Within HISS, C6H4N2O4 (P21/c) is found to have a calculated Eg^dir of 3.905 eV.

Within EAM (force field), TaMo8 (I4/mmm) (remark: without LO-TO splitting) is found to have a highest optical phonon frequency at Γ of 252 cm-1.

Au3Ag2Zn (Cmmm) (uniaxially strained by -1.5% along [100], zero transverse strain) was studied in r2SCAN, where its N(E) within ~0.4 eV of EF equals 0.260 states/eV per atom, its ΔE vs. the undeformed cell equals 1.765 meV/atom and its uniaxial normal stress (compression negative) equals -2.199 GPa.

MnPdSeS3 (Cm) (-0.8% uniaxial strain parallel to [010]) was studied in rev-vdW-DF2, where its calculated electronic band gap equals 0.00 eV.

Within PBEsol, Hf4FeZn3 (P4/mmm) (magnetic ordering: ferromagnetic) is found to have a stiffness matrix element C12 of 108.8 GPa, a stiffness matrix element C13 of 114.4 GPa, a stiffness matrix element C33 of 163.4 GPa, a stiffness matrix element C44 of 61.94 GPa, a polycrystalline Poisson's ratio ν (Hill average) of 0.333 and a longitudinal wave velocity of the polycrystalline aggregate of 4.109 km s⁻¹.

Within PET-OMat-S (machine-learned potential), stannite Cu2ZnGeS4 (+3% uniaxial strain parallel to [001]) is found to have a ΔE vs. the undeformed cell of 3.272 meV/atom and a uniaxial normal stress (compression negative) of 1.898 GPa.

YPtMn (Pmma) was studied in PBEsol (remark: not the ground state; without LO-TO splitting), where its highest optical phonon frequency at Γ equals 287 cm-1.

Within r2SCAN, Ir4HgGa3 (P4/mmm) is found to have a N(E) within ~0.2 eV of EF of 0.376 states/eV per atom.

Within HSE12s, B1 NpSb is found to have a N(E) within ~0.2 eV of EF of 0.992 states/eV per atom, a spin polarisation in the vicinity of the Fermi level of 78.89 % and a largest atomic spin magnetic moment of 3.529 Bohr magnetons. When it is measured, the ordered moment is 2.5 μB (polycrystal, for Np).

AgZnNbO4 (I-4) (-0.75% biaxial strain parallel to (001)) was studied in r2SCAN, where its electron effective mass m* equals 0.61 m_0.

Within r2SCAN, NiVO4 (C2/m) (+3% uniaxial strain parallel to [010]) is found to have a V/N of 11.0 Å³ per atom.

NaLiZnO2 (P3m1) (-3.6% uniaxial strain parallel to [0001]) was studied in HSEsol, where its calculated Eg^dir equals 3.330 eV and its hole effective mass (harmonic mean over directions) equals 1.112 m_0.

Within TM, Sr4Ir4Ga2SiGe (I4mm) (+2.4% uniaxial strain parallel to [100]) is found to have a calculated electronic band gap of 0.00 eV.

B1 YN (uniaxially strained by +1.5% along [001], zero transverse strain) was studied in TM, where its ΔE vs. the undeformed cell equals 3.085 meV/atom and its uniaxial normal stress (compression negative) equals 4.672 GPa.

Within SevenNet-l3i5 (machine-learned potential), CrIr3 (P63/mmc) (+0.75% uniaxial strain parallel to [0001]) is found to have a V/N of 13.9 Å³ per atom.

CaMoSe4 (I41/a) was studied in rMS-RPBEl, where its electron effective mass m* equals 0.74 m_0.

Within r2SCAN, Ge7Si6C3 (R3m) is found to have a heat of formation of 0.41 eV/atom.

Pd2Te3 (R-3m) was studied in LAK, where its N(E) within ~0.2 eV of EF equals 0.485 states/eV per atom.

Within PBEsol, NbVF6 (I4/mmm) (-1% biaxial strain in the (110) plane) is found to have a strain perpendicular to the (110) plane of 0.145 %.

Nb2NiSb (P21/m) was studied in r2SCAN, where its V/N equals 17.3 Å³ per atom.

infinite-layer GdNiO2 (at a pressure of 4 GPa) was studied in r2SCAN+SOC, where its magnetization M equals 1.98 μ_B/atom.

Within PET-OMat-S (machine-learned potential), Rh2Ir4In7Sn (Pm) is found to have a Hill shear modulus of 31.73 GPa, a Hill Young's modulus EH of 87.01 GPa, a polycrystalline Poisson's ratio ν (Hill average) of 0.371, a longitudinal wave velocity of the polycrystalline aggregate of 3.814 km s⁻¹, a vt (polycrystal) of 1.726 km s⁻¹ and an elastic Debye temperature θD of 209.6 K.

Al6N3P2As (Pmm2) (at a pressure of 8 GPa) was studied in HSE06, where its calculated electronic band gap equals 0.00 eV.

CuAgAl2Te4 (P1) was studied in SCAN0, where its calculated electronic band gap equals 1.60 eV.

Within WC, HfSi (F-43m) (remark: doubtful: the gap is so narrow that the bands may be crossed or inverted) is found to have a calculated Eg^dir of 0.027 eV.

Within HSE06+D3(BJ), C4H10O (P1) is found to have a V/N of 7.8 Å³ per atom. As measured, C4H10O (P1) has a volume of 7.99 Å³/atom (110 K, diffraction).

Within r2SCAN+D3(BJ), C7H9NO6S (P-1) (at a pressure of 1.5 GPa) is found to have a V/N of 8.7 Å³ per atom. When C7H9NO6S (P-1) at ambient pressure is measured, the volume is 9.66 Å³/atom (293 K, diffraction).

Pt2Ni3Sn4 (P3m1) was studied in r2SCAN+rVV10, where its calculated electronic band gap equals 0.00 eV.

LiCuGa2Se2S2 (C2) was studied in M11, where its calculated Eg^dir equals 7.224 eV.

KTlI2 (R-3m) (at a pressure of 2 GPa) was studied in vdW-DF-cx, where its calculated Eg^dir equals 3.027 eV.

Ag7Cu (C2/m) was studied in EAM (force field), where its incompressibility equals 110 GPa.

Within HSE06, CdZn4S2Se3 (Imm2) is found to have a V/N of 22.9 Å³ per atom.